LaY2Ir (Pnma, No. 62) was studied in r2SCAN, where its mean atomic volume equals 28.8 Å³/atom. Mg3In (P63/mmc, No. 194) was studied in r2SCAN, where its mean atomic volume equals 22.2 Å³/atom. GdNpPO (Pmc21, No. 26) was studied in r2SCAN, where its mean atomic volume equals 23.5 Å³/atom. Within r2SCAN, ScZr2Co (Pnma, No. 62) is found to have a mean atomic volume of 20.2 Å³/atom. Experiment gives C12H14N4S2 (P-1) a volume of 10.66 Å³/atom (293 K, diffraction). C12H14N4S2 (P-1, No. 2) was studied in r²SCAN+rVV10, where its mean atomic volume equals 9.9 Å³/atom. Cs2CdO2 (C2/m, No. 12) was studied in r²SCAN+rVV10, where its mean atomic volume equals 26.2 Å³/atom. CuAu4Al (Cmmm) was studied in r2SCAN, where its mean atomic volume equals 17.1 Å³/atom. Within r2SCAN, Sr2FeScAsO3 (P4/nmm) is found to have a mean atomic volume of 16.4 Å³/atom. V2Cr3Ge (P63/mmc, No. 194) was studied in r2SCAN, where its mean atomic volume equals 12.7 Å³/atom. LaYGa4 (P6/mmm, No. 191) was studied in r2SCAN, where its mean atomic volume equals 22.3 Å³/atom. Within r²SCAN+rVV10, La6Ir2AuTe3 (C2/m, No. 12) is found to have a mean atomic volume of 30.8 Å³/atom. ordered Ba0.5Sr0.5Ag (Fm-3m, No. 225) was studied in r2SCAN, where its mean atomic volume equals 31.9 Å³/atom.